DFT results

Q: What does GFN1-xTB (tight binding) give for Ti$_6$O (titanium oxide) (space group P$\bar{3}$1m, No. 162)?
A: The atomic volume is 15.8 Å3/atom.
When it is measured, the volume is 15.43 Å³/atom (diffraction).

Q: What does DFT-HSE06 give for B2 PdAl (space group Pm-3m) (-0.5% uniaxial strain along [111])?
A: The atomic volume is 14.2 Å3/atom.

Task: estimate the OFR2 result for the Mg-Ir-Sn compound MgIr$_2$Sn$_2$ (space group P4/nmm, No. 129).
Answer: atomic volume 20.1 Å3/atom

Task: estimate the DFT-PBEsol result for the Nb-W-Al compound NbW$_2$Al (space group P4/mmm, No. 123) (P4/mmm ordering, 67% unlike pairs).
Answer: atomic volume 15.8 Å3/atom

Q: What does DFT-PBEsol give for BeHg$_6$Te$_7$ (beryllium mercury telluride) (space group R3, No. 146)?
A: The atomic volume is 32.3 Å3/atom.

Q: What does MACE-MPA-0 (machine-learned potential) give for the Ag-Ni-Cu-Sn compound AgNi$_8$CuSn$_2$ (space group P3m1, No. 156)?
A: The atomic volume is 13.0 Å3/atom.

Q: What does DFT-PBEsol give for HfZr$_3$Se$_8$ (hafnium zirconium selenide) (space group P$\bar{4}$m2, No. 115)?
A: The atomic volume is 23.2 Å3/atom.

Task: estimate the DFT-r2SCAN result for LaPtPb2Si (space group I4mm).
Answer: atomic volume 24.8 Å3/atom

Q: What does MACE-MPA-0 (machine-learned potential) give for Ca2AgCuAs2 (calcium silver copper arsenide) (space group P-6m2)?
A: The atomic volume is 21.7 Å3/atom.

Task: estimate the MACE-MPA-0 (machine-learned potential) result for La$_5$Nb$_2$O$_{12}$ (lanthanum niobium oxide) (space group C2/m, No. 12).
Answer: atomic volume 15.7 Å3/atom

Q: What does DFT-r2SCAN give for Y$_3$NbO$_7$ (yttrium niobium oxide) (space group Cmcm, No. 63)?
A: The atomic volume is 13.0 Å3/atom.

Task: estimate the rev-vdW-DF2 result for PbSi9C2 (space group P3m1).
Answer: atomic volume 19.3 Å3/atom

Q: What does DFT-r2SCAN give for the Ti-Ru-Ni-Bi compound Ti$_2$RuNiBi$_2$ (space group I$\bar{4}$2d, No. 122)?
A: The atomic volume is 19.3 Å3/atom.

Q: What does HSE12 give for the Ti-Ag-Zn compound TiAgZn$_2$ (space group Fm$\bar{3}$m, No. 225)?
A: The atomic volume is 15.4 Å3/atom.

Q: What does r2SCAN+rVV10 give for Sn$_5$Ge$_3$O$_8$ (space group P4mm, No. 99) (under biaxial strain of +1.5% in the (001) plane)?
A: The atomic volume is 16.1 Å3/atom.

Q: What does EAM (force field) give for the Co-Pd compound Co$_3$Pd (space group P$\bar{6}$m2, No. 187)?
A: The atomic volume is 12.2 Å3/atom.

Q: What does rVV10 give for C4MnNTe5 (space group C2/c)?
A: The atomic volume is 24.3 Å3/atom.

Q: What does DFT-r2SCAN give for the V-Mn-Al compound VMnAl$_2$ (space group P4/mmm, No. 123) (remark: doubtful)?
A: The atomic volume is 14.0 Å3/atom.

Q: What does PET-OMat-S (machine-learned potential) give for the Ru-Co-Pt-Ti compound Ru$_2$CoPt$_4$Ti (space group P4/mmm, No. 123) (remark: not the ground state)?
A: The atomic volume is 14.5 Å3/atom.

Q: What does DFT-r2SCAN give for the La-Zn-Ga compound LaZnGa (space group P6$_3$/mmc, No. 194)?
A: The atomic volume is 23.5 Å3/atom.

Q: What does PET-MAD-S 1.6+D3(BJ) (machine-learned potential) give for C7H10O5 (space group P21) (at 0.5 GPa)?
A: The atomic volume is 8.5 Å3/atom.
Measurements on C7H10O5 (P21) at ambient pressure find a volume of 8.64 Å³/atom (293 K, diffraction).

Task: estimate the DFT-r2SCAN result for Nb$_2$TaVSi$_4$Sb$_4$ (space group I4mm, No. 107).
Answer: atomic volume 17.8 Å3/atom

Q: What does MACE-MPA-0+D3(BJ) (machine-learned potential) give for Sn$_2$ZrPbO$_6$ (tin zirconium lead oxide) (space group P4mm, No. 99)?
A: The atomic volume is 14.4 Å3/atom.

Task: estimate the PET-OMAD-S (machine-learned potential) result for Pb4CdTe5 (space group I4/mmm) (-2% biaxial strain in the (001) plane).
Answer: atomic volume 31.0 Å3/atom

Q: What does DFT-r2SCAN give for Hg$_5$Mg$_2$S$_7$ (mercury magnesium sulfide) (space group R$\bar{3}$m, No. 166)?
A: The atomic volume is 20.2 Å3/atom.

Task: estimate the r2SCAN+D3(BJ) result for C$_9$H$_5$N (space group P$\bar{1}$, No. 2) (at 1 gigapascals).
Answer: atomic volume 10.0 Å3/atom
Experiment gives C9H5N (P-1) at ambient pressure a volume of 11.28 Å³/atom (120 K, diffraction).

Task: estimate the PET-OMat-S (machine-learned potential) result for the Pd-Cu-Au compound PdCu$_3$Au (space group Cm, No. 8).
Answer: atomic volume 13.8 Å3/atom

Task: estimate the DFT-PBEsol result for CoNi$_5$S$_8$ (cobalt nickel sulfide) (space group F$\bar{4}$3m, No. 216) (uniaxial strain ε = +0.8% along [110]).
Answer: atomic volume 14.3 Å3/atom

Task: estimate the DFT (LDA) result for MnPd2In (space group Fm-3m) (+1% biaxial strain in the (001) plane).
Answer: atomic volume 15.1 Å3/atom

Q: What does PET-OMat-S+D3(BJ) (machine-learned potential) give for C2H6Cl5SeTa (space group Cmc21)?
A: The atomic volume is 17.3 Å3/atom.

Q: What does HISS give for the Sr-Ag-Zn compound SrAg$_4$Zn (space group P$\bar{6}$m2, No. 187) (under biaxial strain of +2% in the (0001) plane)?
A: The atomic volume is 22.3 Å3/atom.

Task: estimate the DFT-HSE06 result for Y2TaN3O (space group Immm) (at 15 GPa).
Answer: atomic volume 12.6 Å3/atom